Simulation summary

crystal  symmetry  system  method  remark  highest-frequency Γ mode without LO–TO splitting [cm⁻¹]  experiment
AgAlTe2 (silver aluminum telluride)  P-3m1, #164  ε_biax = +3% in the (0001) plane, all other strains zero  DFT (PBEsol)  without LO-TO splitting  259  -
WMoO6 (tungsten molybdenum oxide)  P4mm, #99  -  DFT-LDA  without LO-TO splitting  1040  -
intermetallic MgCd  Fd-3m, #227  -  r2SCAN meta-GGA  without LO-TO splitting  226  -
ZrNbN2  P-6m2  +4.5% uniaxial strain along [11-20]  DFT (PBE)  without LO-TO splitting  621  -
1T-TiSe2  -  -  r²SCAN+rVV10  without LO-TO splitting  304  -
intermetallic AuPd2Sn  Ama2, #40  -  SevenNet-l3i5 (machine-learned potential)  without LO-TO splitting  157  -
Si2N2O  Cmc21  -1.2% biaxial strain in the (010) plane  DFT (PBEsol)  without LO-TO splitting  1076  -
ZnHgSe2 (zinc mercury selenide)  P-4m2, #115  -  Stillinger-Weber (force field)  without LO-TO splitting  310  -
ScInAl2S6 (scandium indium aluminum sulfide)  R3, #146  -  MACE-MPA-0 (machine-learned potential)  without LO-TO splitting  332  -
wurtzite AlN  P63mc  +3.6% biaxial strain in the (0001) plane, other dimensions held  PBE+D4  without LO-TO splitting  682  AlN (F-43m): highest zone-centre phonon = 646 cm⁻¹ (film, infrared spectroscopic ellipsometry)
hcp Co  -  P = 15 GPa  PET-OMat-S (machine-learned potential)  without LO-TO splitting  370  -
Ti2N2O  Cmc21, #36  -  DFT (PBEsol)  without LO-TO splitting  870  -
Cs3TaNb2O9 (cesium tantalum niobium oxide)  Cmmm, #65  -  SevenNet-0 (machine-learned potential)  without LO-TO splitting  736  -
Co3Pd3GeSi2  P-6, #174  -  MACE-MPA-0 (machine-learned potential)  without LO-TO splitting  353  -
WZrSe4 (tungsten zirconium selenide)  P-6m2, #187  -  GFN1-xTB (tight binding)  without LO-TO splitting  271  -
MnFeAuAl  F-43m  -  MACE-MPA-0 (machine-learned potential)  without LO-TO splitting  271  -